Calculated properties

Crystal, Symmetry, System, Theory, Remark, Atomic volume [Å³/atom], measured
VNbTe5, Amm2, -, PET-OMat-S (machine-learned potential), -, 35.0, -
LaCrTeO6, P312, -, PBEsol, -, 13.3, -
Rb2KNi3F9, P4/mmm, -, PBE+U, -, 13.9, -
CSi3O8, C2/m, -, MACE-MPA-0 (machine-learned potential), -, 8.1, -
Ni2AgCu3, Pm, -, PBEsol, -, 11.9, -
Pt6PbSb, P4/mmm, +0.75% uniaxial deformation along [110], PET-OMat-S (machine-learned potential), -, 17.4, -
ZrTi2SnS8, C2/m, +1.5% uniaxial deformation along [100], GFN1-xTB (tight binding), doubtful: it relaxed to a cell whose proportions differ from the given one's by over 8%, 18.1, -
CoCu, Cmmm, -, EAM (force field), -, 11.7, -
ScGa3N4, Pm-3m, +1% biaxial strain in the (110) plane, PBEsol, -, 10.1, -
Rb2AgTaS4, Fddd, -, PBE, -, 31.5, volume 29.64 Å³/atom (diffraction)
ZrSiC2, P63mc, -, SevenNet-0 (machine-learned potential), -, 13.2, -
SnMoTe4, P3m1, -, vdW-DF-C09, -, 27.6, -
fluorite-type AuIn2, -, -, WC, -, 23.3, volume 22.91 Å³/atom (diffraction)
In4NSb3, Amm2, -, PET-OMat-S (machine-learned potential), -, 30.5, -
Pb2ZrSnO6, Pmm2, -, PBEsol, -, 14.1, -
LaYTa2O8, P2, +1% biaxial strain parallel to (010), MACE-MPA-0 (machine-learned potential), -, 13.5, -
Ta2NbAsO10, Amm2, -, PET-MAD-S 1.6 (machine-learned potential), -, 15.9, -
BiPd, P63/mmc, -, PBEsol, -, 22.1, volume 22.04 Å³/atom (diffraction)
La2CuZrS6, Fm-3m, -, SevenNet-0 (machine-learned potential), -, 22.0, -
ordered AlP0.5As0.5, R3m, +1.2% biaxial strain parallel to (0001), PET-MAD-S 1.6 (machine-learned potential), -, 22.1, -
4H-Ge, P63/mmc, -, optB88-vdW, -, 24.2, Ge (Fd-3m): volume 22.63 Å³/atom (diffraction)
HfSSe, P3m1, P = 1 GPa, PBE+D3(BJ), -, 22.3, -
ordered MoS0.25Se1.25Te0.5, Pm, -1.5% uniaxial deformation along [010], PET-OMAD-S+D3(BJ) (machine-learned potential), -, 19.2, -
ordered Ta0.25Nb0.75P, C2, -0.5% uniaxial deformation along [100], rev-vdW-DF2, -, 15.9, -